Calculated properties

Ba2Mg4GaSn3 in C222, no. 21, aluminum-on-magnesium substitution (Al_Mg) (site 2 of 3), 1 out of 12
functional: r2SCAN meta-GGA
a: 6.805 Å
unit cell dimension b: 6.868 Å
c: 12.08 Å
mean distance between the dopant and its 4 nearest neighbours: 2.849 Å
volume change per atom: -0.990 %

NbRh in P4/mmm, no. 123, tantalum-on-niobium substitution (Ta_Nb), 1 out of 16
functional: r2SCAN meta-GGA
a: 2.856 Å
c: 3.835 Å
mean distance between the dopant and its 12 nearest neighbours: 2.812 Å
volume change per atom: 0.049 %

YGe in Pnma, no. 62
functional: r2SCAN meta-GGA
a: 7.963 Å
unit cell dimension b: 3.944 Å
c: 5.783 Å

Zr3AlN in Cmcm, no. 63, hafnium-on-zirconium substitution (Hf_Zr) (14-fold site), doped with 5.56% hafnium
functional: r2SCAN meta-GGA
a: 3.368 Å
unit cell dimension b: 11.54 Å
c: 8.974 Å
mean distance between the dopant and its 2 nearest neighbours: 2.277 Å
volume change per atom: -0.321 %

CdHgZn2Te4 in Pmm2, no. 25, aluminum-on-zinc substitution (Al_Zn), 1 out of 8
functional: r2SCAN meta-GGA
a: 4.470 Å
unit cell dimension b: 8.932 Å
c: 6.452 Å
mean distance between the dopant and its 4 nearest neighbours: 2.670 Å
volume change per atom: 1.251 %

VZn3Ga3 in R-3m, no. 166, nickel-on-zinc substitution (Ni_Zn), 1 out of 12
functional: r2SCAN meta-GGA
a: 5.262 Å
c: 13.51 Å
mean distance between the dopant and its 10 nearest neighbours: 2.595 Å
volume change per atom: -0.722 %

Cd2ZnS2Te in P3m1, no. 156, indium-on-cadmium substitution (In_Cd) (next to 4 S), 1 out of 8
functional: r2SCAN meta-GGA
a: 4.212 Å
c: 10.48 Å
mean distance between the dopant and its 4 nearest neighbours: 2.554 Å
volume change per atom: 1.610 %

Sc3ZnAl3Si2 in P-62m, Au substituting for Zn, 16.7% Au
functional: r2SCAN meta-GGA
a: 6.722 Å
c: 3.956 Å
mean distance between the dopant and its 9 nearest neighbours: 2.672 Å
volume change per atom: 0.433 %

Ta2PdSe6 in C2/m, no. 12
functional: r²SCAN+D3(BJ)
a: 12.55 Å
unit cell dimension b: 3.384 Å
c: 10.48 Å
measured: a = 12.418, b = 3.369, c = 10.395 Å (layered monoclinic, single crystal, 100 K, synchrotron single-crystal XRD, on the paper's own axes)

ScTi4Rh5 in P4/mmm, no. 123
functional: r2SCAN meta-GGA
a: 2.999 Å
c: 16.82 Å
density ρ: 8.243 g/cm^3
mean NN distance: 2.676 Å
shortest nearest-neighbor distance: 2.616 Å

TiPt6Ga in P4/mmm, no. 123
functional: r2SCAN meta-GGA
a: 3.919 Å
c: 7.810 Å

kesterite copper zinc silicon sulfide in I-4, no. 82
functional: HSE06 hybrid DFT
a: 5.315 Å
c: 10.38 Å
density ρ: 3.950 g/cm^3
mean NN distance: 2.215 Å
average bond length from Cu to its 4 closest atoms: 2.332 Å
measured: Cu2ZnSiS4 (α, orthorhombic): density 3.964 g/cm³ (X-ray density)

LaPt3Sn in P4mm
functional: r2SCAN meta-GGA
a: 4.170 Å
c: 6.164 Å

Mg2ZnS3 in Cc, In substituting for Mg (site 2 of 2), 1 in 12
functional: HSE06 hybrid DFT
a: 6.835 Å
unit cell dimension b: 11.96 Å
c: 6.892 Å
mean distance between the dopant and its 4 nearest neighbours: 2.653 Å
volume change per atom: 1.579 %

La2Ir4AlSn3 in P-4m2, no. 115
functional: r2SCAN meta-GGA
a: 4.407 Å
c: 10.93 Å

Cd3AsI3 in Pm, no. 6
functional: r2SCAN meta-GGA
a: 7.460 Å
unit cell dimension b: 4.560 Å
c: 7.840 Å

Al4As3Sb in I212121, no. 24, tin-on-antimony substitution (Sn_Sb), 1 out of 4
functional: r2SCAN meta-GGA
a: 5.771 Å
unit cell dimension b: 5.794 Å
c: 23.40 Å
mean distance between the dopant and its 4 nearest neighbours: 2.642 Å
volume change per atom: 0.203 %

Zr5Zn2Sn in Fmmm
functional: DFT (PBEsol)
a: 10.14 Å
unit cell dimension b: 10.15 Å
c: 12.57 Å

PbHfO3 in P21/m, Sb substituting for Pb, 25% Sb
functional: r2SCAN meta-GGA
a: 5.363 Å
unit cell dimension b: 3.390 Å
c: 8.130 Å
mean distance between the dopant and its 4 nearest neighbours: 2.094 Å
volume change per atom: -3.159 %

BaAg2SiSTe3 in P1, no. 1, oxygen-on-sulfur substitution (O_S), 1 out of 4
functional: DFT (PBEsol)
a: 6.274 Å
unit cell dimension b: 6.692 Å
c: 6.833 Å
mean dopant–nearest-neighbour distance: 1.614 Å
volume change per atom: -1.215 %

BaMnAs2O8 in C2/m
functional: r2SCAN meta-GGA
remark: not the ground state
a: 8.115 Å
unit cell dimension b: 5.339 Å
c: 7.758 Å
density ρ: 4.662 g/cm^3
mean NN distance: 1.789 Å
angle between the a and c axes of the conventional cell: 94.95 deg

Ti2IrRhCo2Al2 in P-4m2, no. 115, copper-on-cobalt substitution (Cu_Co) (site 1 of 2), 1 out of 8
functional: DFT (PBEsol)
a: 4.207 Å
c: 5.947 Å
mean distance between the dopant and its 8 nearest neighbours: 2.587 Å
volume change per atom: 0.568 %

chalcopyrite MgSiAs2 in I-42d, Au substituting for Mg, 1 in 16
functional: r2SCAN meta-GGA
a: 5.920 Å
c: 10.65 Å
mean distance between the dopant and its 4 nearest neighbours: 2.563 Å
volume change per atom: -0.283 %

La2Pd3InSn4 in P-4m2, no. 115
functional: r2SCAN meta-GGA
a: 4.534 Å
c: 11.50 Å